Calculated properties

orthorhombic LuAlO3
functional: Boltzmann equation in r²SCAN
wave-like tunneling fraction of the lattice thermal conductivity at 300 K from the Boltzmann transport equation with r2SCAN: 4.63 %
ratio of maximum to minimum directional lattice thermal conductivity at 300 K from the Boltzmann transport equation with the r2SCAN functional: 1.11
r2SCAN BTE phonon thermal conductivity κph in the direction of poorest heat conduction at 300 K: 10.37 W/m·K
mean relative spectral width of the phonon modes at 300 K from Boltzmann transport theory at the r²SCAN level: 1.39 %
average lattice thermal conductivity at 300 K (r2SCAN): 11.1 W/m·K
observed: thermal conductivity = 11 W/(m K) (perovskite, single crystal, 298 K, undoped, approximate average of literature data)

kyawthuite (BiSbO4)
functional: Boltzmann equation in r²SCAN
wave-like tunneling fraction of the lattice thermal conductivity at 300 K from the Boltzmann transport equation with r2SCAN: 3.43 %
ratio of maximum to minimum directional lattice thermal conductivity at 300 K from the Boltzmann transport equation with the r2SCAN functional: 1.74
lowest directional κL at 300 K (r2SCAN): 6.18 W/m·K
mean relative spectral width of the phonon modes at 300 K from Boltzmann transport theory at the r²SCAN level: 1.43 %
directionally averaged lattice thermal conductivity κL at 300 K from the r2SCAN phonon BTE: 7.94 W/m·K

Cd3Zn2TeSe4 in #44
functional: Boltzmann equation in r²SCAN+rVV10
wave-like tunneling fraction of the lattice thermal conductivity at 300 K from the Boltzmann transport equation with r2SCAN: 4.61 %
ratio of maximum to minimum directional lattice thermal conductivity at 300 K from the Boltzmann transport equation with the r2SCAN functional: 1.35
r2SCAN BTE phonon thermal conductivity κph in the direction of poorest heat conduction at 300 K: 2.60 W/m·K
mean relative spectral width of the phonon modes at 300 K from Boltzmann transport theory at the r²SCAN level: 2.32 %
directionally averaged lattice thermal conductivity κL at 300 K from the r2SCAN phonon BTE: 2.97 W/m·K

CaCd2Sb2 in P-3m1
functional: Boltzmann equation in r²SCAN
wave-like tunneling fraction of the lattice thermal conductivity at 300 K from the Boltzmann transport equation with r2SCAN: 7.11 %
ratio of maximum to minimum directional lattice thermal conductivity at 300 K from the Boltzmann transport equation with the r2SCAN functional: 1.37
r2SCAN BTE phonon thermal conductivity κph in the direction of poorest heat conduction at 300 K: 1.56 W/m·K
mean relative spectral width of the phonon modes at 300 K from Boltzmann transport theory at the r²SCAN level: 4.03 %
average lattice thermal conductivity at 300 K (r2SCAN): 1.9 W/m·K
observed: thermal conductivity = 1.06 W/(m K) (295 K, less the electrons' part, measured total less a negligible Wiedemann-Franz part)

CsNa2Be6(BO3)5 in #5
functional: Boltzmann equation in r²SCAN
wave-like tunneling fraction of the lattice thermal conductivity at 300 K from the Boltzmann transport equation with r2SCAN: 41.88 %
lattice thermal conductivity anisotropy κ_max/κ_min at 300 K (r2SCAN): 1.52
lowest directional κL at 300 K (r2SCAN): 1.29 W/m·K
mean fractional phonon linewidth ⟨Γ/ω⟩ at T = 300 K from r²SCAN: 5.0 %
directionally averaged lattice thermal conductivity κL at 300 K from the r2SCAN phonon BTE: 1.68 W/m·K

K2HgSnTe4 in #121
functional: Boltzmann equation in r²SCAN
wave-like tunneling fraction of the lattice thermal conductivity at 300 K from the Boltzmann transport equation with r2SCAN: 12.92 %
lattice thermal conductivity anisotropy κ_max/κ_min at 300 K (r2SCAN): 2.55
lowest directional κL at 300 K (r2SCAN): 0.41 W/m·K
mean fractional phonon linewidth ⟨Γ/ω⟩ at T = 300 K from r²SCAN: 5.9 %
directionally averaged lattice thermal conductivity κL at 300 K from the r2SCAN phonon BTE: 0.61 W/m·K

GdTiSbO6 in #149
functional: Boltzmann equation in r²SCAN
wave-like tunneling fraction of the lattice thermal conductivity at 300 K from the Boltzmann transport equation with r2SCAN: 3.36 %
mean relative spectral width of the phonon modes at 300 K from Boltzmann transport theory at the r²SCAN level: 1.75 %

double perovskite LiLa2NbO6
functional: Boltzmann equation in r²SCAN
wave-like tunneling fraction of the lattice thermal conductivity at 300 K from the Boltzmann transport equation with r2SCAN: 25.00 %
ratio of maximum to minimum directional lattice thermal conductivity at 300 K from the Boltzmann transport equation with the r2SCAN functional: 1.39
r2SCAN BTE phonon thermal conductivity κph in the direction of poorest heat conduction at 300 K: 1.63 W/m·K
mean relative spectral width of the phonon modes at 300 K from Boltzmann transport theory at the r²SCAN level: 5.50 %
average lattice thermal conductivity at 300 K (r2SCAN): 2.02 W/m·K

epsilon-InSe
functional: Boltzmann equation in r²SCAN+rVV10
wave-like tunneling fraction of the lattice thermal conductivity at 300 K from the Boltzmann transport equation with r2SCAN: 1.00 %
ratio of maximum to minimum directional lattice thermal conductivity at 300 K from the Boltzmann transport equation with the r2SCAN functional: 7.82
r2SCAN BTE phonon thermal conductivity κph in the direction of poorest heat conduction at 300 K: 1.47 W/m·K
mean relative spectral width of the phonon modes at 300 K from Boltzmann transport theory at the r²SCAN level: 0.90 %
directionally averaged lattice thermal conductivity κL at 300 K from the r2SCAN phonon BTE: 8.14 W/m·K
observed: InSe (γ, R3m): thermal conductivity = 8.5 W/(m K) (in the basal plane)

zabuyelite (Li2CO3) in C2/c
functional: Boltzmann equation in r²SCAN
wave-like tunneling fraction of the lattice thermal conductivity at 300 K from the Boltzmann transport equation with r2SCAN: 6.81 %
ratio of maximum to minimum directional lattice thermal conductivity at 300 K from the Boltzmann transport equation with the r2SCAN functional: 2.05
lowest directional κL at 300 K (r2SCAN): 4.13 W/m·K
mean relative spectral width of the phonon modes at 300 K from Boltzmann transport theory at the r²SCAN level: 3.58 %
directionally averaged lattice thermal conductivity κL at 300 K from the r2SCAN phonon BTE: 6.44 W/m·K
observed: thermal conductivity = 1.463 W/(m K) (solid)

Ga2GeSe in #122
functional: Boltzmann equation in r²SCAN
wave-like tunneling fraction of the lattice thermal conductivity at 300 K from the Boltzmann transport equation with r2SCAN: 1.94 %
ratio of maximum to minimum directional lattice thermal conductivity at 300 K from the Boltzmann transport equation with the r2SCAN functional: 1.03
r2SCAN BTE phonon thermal conductivity κph in the direction of poorest heat conduction at 300 K: 9.63 W/m·K
mean relative spectral width of the phonon modes at 300 K from Boltzmann transport theory at the r²SCAN level: 1.16 %
directionally averaged lattice thermal conductivity κL at 300 K from the r2SCAN phonon BTE: 9.82 W/m·K
average lattice thermal conductivity at 300 K for a grain size of 20 nm (r2SCAN): 2.75 W/m·K

Mg2ZnO3 in #164
functional: Boltzmann equation in r²SCAN
wave-like tunneling fraction of the lattice thermal conductivity at 300 K from the Boltzmann transport equation with r2SCAN: 3.99 %
ratio of maximum to minimum directional lattice thermal conductivity at 300 K from the Boltzmann transport equation with the r2SCAN functional: 1.63
r2SCAN BTE phonon thermal conductivity κph in the direction of poorest heat conduction at 300 K: 8.80 W/m·K
mean relative spectral width of the phonon modes at 300 K from Boltzmann transport theory at the r²SCAN level: 1.92 %
directionally averaged lattice thermal conductivity κL at 300 K from the r2SCAN phonon BTE: 12.47 W/m·K
average lattice thermal conductivity at 300 K for a grain size of 20 nm (r2SCAN): 6.45 W/m·K

lakargiite (CaZrO3)
functional: Boltzmann equation in r²SCAN
wave-like tunneling fraction of the lattice thermal conductivity at 300 K from the Boltzmann transport equation with r2SCAN: 15.46 %
ratio of maximum to minimum directional lattice thermal conductivity at 300 K from the Boltzmann transport equation with the r2SCAN functional: 1.15
r2SCAN BTE phonon thermal conductivity κph in the direction of poorest heat conduction at 300 K: 3.98 W/m·K
mean relative spectral width of the phonon modes at 300 K from Boltzmann transport theory at the r²SCAN level: 2.85 %
directionally averaged lattice thermal conductivity κL at 300 K from the r2SCAN phonon BTE: 4.34 W/m·K
average lattice thermal conductivity at 300 K for a grain size of 20 nm (r2SCAN): 2.5 W/m·K
observed: thermal conductivity = 4.6 W/(m K) (commercial dielectric ceramic grade)

GaS in R-3m
functional: Boltzmann equation in r²SCAN+D4
wave-like tunneling fraction of the lattice thermal conductivity at 300 K from the Boltzmann transport equation with r2SCAN: 0.21 %
directionally averaged lattice thermal conductivity κL at 300 K from the r2SCAN phonon BTE: 23.60 W/m·K
mean relative phonon linewidth at 300 K (dispersion-corrected r2SCAN): 0.5 %
r2SCAN BTE phonon thermal conductivity κph in the direction of poorest heat conduction at 300 K: 2.73 W/m·K
κL,max/κL,min (r2SCAN+vdW, 300 K): 12.5
observed: GaS (P63/mmc): thermal conductivity = 10 W/(m K) (single crystal, in the basal plane, 295 K, steady-state heat flow)

PtGeS in #29
functional: Boltzmann equation in r²SCAN
wave-like tunneling fraction of the lattice thermal conductivity at 300 K from the Boltzmann transport equation with r2SCAN: 0.22 %
ratio of maximum to minimum directional lattice thermal conductivity at 300 K from the Boltzmann transport equation with the r2SCAN functional: 1.33
r2SCAN BTE phonon thermal conductivity κph in the direction of poorest heat conduction at 300 K: 18.99 W/m·K
mean relative spectral width of the phonon modes at 300 K from Boltzmann transport theory at the r²SCAN level: 0.29 %
average lattice thermal conductivity at 300 K (r2SCAN): 22.4 W/m·K

AgSb4Te7 in #164
functional: Boltzmann equation in r²SCAN+rVV10
remark: relaxed again to a volume 8% larger than its try's
wave-like tunneling fraction of the lattice thermal conductivity at 300 K from the Boltzmann transport equation with r2SCAN: 15.42 %
mean relative spectral width of the phonon modes at 300 K from Boltzmann transport theory at the r²SCAN level: 3.22 %

InSnO3 in #162
functional: Boltzmann equation in r²SCAN
wave-like tunneling fraction of the lattice thermal conductivity at 300 K from the Boltzmann transport equation with r2SCAN: 1.11 %
ratio of maximum to minimum directional lattice thermal conductivity at 300 K from the Boltzmann transport equation with the r2SCAN functional: 2.49
lowest directional κL at 300 K (r2SCAN): 9.90 W/m·K
mean relative spectral width of the phonon modes at 300 K from Boltzmann transport theory at the r²SCAN level: 0.94 %
directionally averaged lattice thermal conductivity κL at 300 K from the r2SCAN phonon BTE: 19.84 W/m·K

Ag2ZnSiTe4 in I-4
functional: Boltzmann equation in r²SCAN
wave-like tunneling fraction of the lattice thermal conductivity at 300 K from the Boltzmann transport equation with r2SCAN: 6.85 %
ratio of maximum to minimum directional lattice thermal conductivity at 300 K from the Boltzmann transport equation with the r2SCAN functional: 1.06
r2SCAN BTE phonon thermal conductivity κph in the direction of poorest heat conduction at 300 K: 1.21 W/m·K
mean fractional phonon linewidth ⟨Γ/ω⟩ at T = 300 K from r²SCAN: 3.8 %
directionally averaged lattice thermal conductivity κL at 300 K from the r2SCAN phonon BTE: 1.26 W/m·K

Mg3MoO6 in #146
functional: Boltzmann equation in r²SCAN
wave-like tunneling fraction of the lattice thermal conductivity at 300 K from the Boltzmann transport equation with r2SCAN: 7.01 %
lattice thermal conductivity anisotropy κ_max/κ_min at 300 K (r2SCAN): 1.1
lowest directional κL at 300 K (r2SCAN): 6.13 W/m·K
mean fractional phonon linewidth ⟨Γ/ω⟩ at T = 300 K from r²SCAN: 2.0 %
directionally averaged lattice thermal conductivity κL at 300 K from the r2SCAN phonon BTE: 6.53 W/m·K

Ba3Zn2P4 in #12
functional: Boltzmann equation in r²SCAN
wave-like tunneling fraction of the lattice thermal conductivity at 300 K from the Boltzmann transport equation with r2SCAN: 5.41 %
mean fractional phonon linewidth ⟨Γ/ω⟩ at T = 300 K from r²SCAN: 2.8 %

Hg2ZnTe2S in #36
functional: Boltzmann equation in r²SCAN+rVV10
wave-like tunneling fraction of the lattice thermal conductivity at 300 K from the Boltzmann transport equation with r2SCAN: 14.86 %
ratio of maximum to minimum directional lattice thermal conductivity at 300 K from the Boltzmann transport equation with the r2SCAN functional: 1.09
r2SCAN BTE phonon thermal conductivity κph in the direction of poorest heat conduction at 300 K: 0.56 W/m·K
mean relative spectral width of the phonon modes at 300 K from Boltzmann transport theory at the r²SCAN level: 6.04 %
directionally averaged lattice thermal conductivity κL at 300 K from the r2SCAN phonon BTE: 0.59 W/m·K

Sr(N3)2 in Fddd
functional: Boltzmann equation in r²SCAN
wave-like tunneling fraction of the lattice thermal conductivity at 300 K from the Boltzmann transport equation with r2SCAN: 25.10 %
ratio of maximum to minimum directional lattice thermal conductivity at 300 K from the Boltzmann transport equation with the r2SCAN functional: 1.51
lowest directional κL at 300 K (r2SCAN): 1.24 W/m·K
mean relative spectral width of the phonon modes at 300 K from Boltzmann transport theory at the r²SCAN level: 7.72 %
directionally averaged lattice thermal conductivity κL at 300 K from the r2SCAN phonon BTE: 1.57 W/m·K

wurtzite-derived MgGeN2
functional: Boltzmann equation in r²SCAN+rVV10
wave-like tunneling fraction of the lattice thermal conductivity at 300 K from the Boltzmann transport equation with r2SCAN: 0.39 %
ratio of maximum to minimum directional lattice thermal conductivity at 300 K from the Boltzmann transport equation with the r2SCAN functional: 1.09
r2SCAN BTE phonon thermal conductivity κph in the direction of poorest heat conduction at 300 K: 63.30 W/m·K
mean relative spectral width of the phonon modes at 300 K from Boltzmann transport theory at the r²SCAN level: 0.40 %
directionally averaged lattice thermal conductivity κL at 300 K from the r2SCAN phonon BTE: 66.37 W/m·K

PbAuO2 in #2
functional: Boltzmann equation in r²SCAN
wave-like tunneling fraction of the lattice thermal conductivity at 300 K from the Boltzmann transport equation with r2SCAN: 5.08 %
ratio of maximum to minimum directional lattice thermal conductivity at 300 K from the Boltzmann transport equation with the r2SCAN functional: 2.11
r2SCAN BTE phonon thermal conductivity κph in the direction of poorest heat conduction at 300 K: 1.76 W/m·K
mean relative spectral width of the phonon modes at 300 K from Boltzmann transport theory at the r²SCAN level: 2.93 %
average lattice thermal conductivity at 300 K (r2SCAN): 2.72 W/m·K